Computed values

RuIn3 (P42/mnm) by DFT (r2SCAN) → longitudinal speed of sound 4.49 km/s, transverse speed of sound 2.55 km/s, Debye temperature 297 K; vs lab value: Debye temperature 258 K (single crystal, calorimetric, specific heat)
Na2SrGeS4 (R3c) by revPBE+D3 → formation energy -1.31 eV per atom
orthorhombic lanthanum scandium oxide, based on the r2SCAN crystal structure by G0W0@r2SCAN → calculated band gap 6.94 eV; vs lab value: band gap 6.0 eV (onset of optical conductivity)
CsSmGeSe4 (P212121) by AM05 (remark: 4f levels left out) → calculated least direct gap 1.69 eV; vs lab value: band gap 2.2 eV
trinickel tellurate (R3) by DFT (r2SCAN) → lattice constant a 5.101 Å, lattice constant c 13.764 Å; vs lab value: a = 5.103, c = 13.755 Å (diffraction)
hexagonal WC (P-6m2) by BEEF-vdW → formation energy -0.12 eV per atom; vs lab value: formation enthalpy -41 kJ/mol (simple hexagonal metal sublattice, 298 K)
Mn3Ta2O8 (I41/a), at the r2SCAN+U geometry by HISS → calculated band gap 4.70 eV
LiCa3OsO6 (R-3c) by AM05 → volume 11.9 Å³ per atom; vs lab value: volume 12.17 Å³/atom (290 K, diffraction)
barium iridium trioxide (Pm-3m) by r2SCAN0 → lattice constant a 4.001 Å; vs lab value: a = 4.101 Å (diffraction)
tetragonal thallium indium selenide (I4/mcm) by LAK → bulk modulus 24 GPa
antifluorite dilithium oxide, based on the r2SCAN crystal structure by DD-RSH-CAM → calculated least direct gap 9.55 eV
terbium diboride (P6/mmm) by r2SCAN+rVV10 → lattice constant a 3.295 Å, lattice constant c 3.895 Å; vs lab value: a = 3.296, c = 3.889 Å (diffraction)
Na2CdGe2Se6 (Cc) by r2SCAN+D4 → calculated least direct gap 1.95 eV
SrIn2As2 (P63/mmc) by revTPSS → calculated band gap 0.00 eV
dicesium tin hexaiodide double perovskite by RPBE (remark: the highest polar mode's) → TO phonon at Γ 143 cm⁻¹
hexagonal lanthanum tribromide by rev-vdW-DF2 → formation energy -2.07 eV per atom; vs lab value: formation enthalpy -208 kcal/mol (298 K)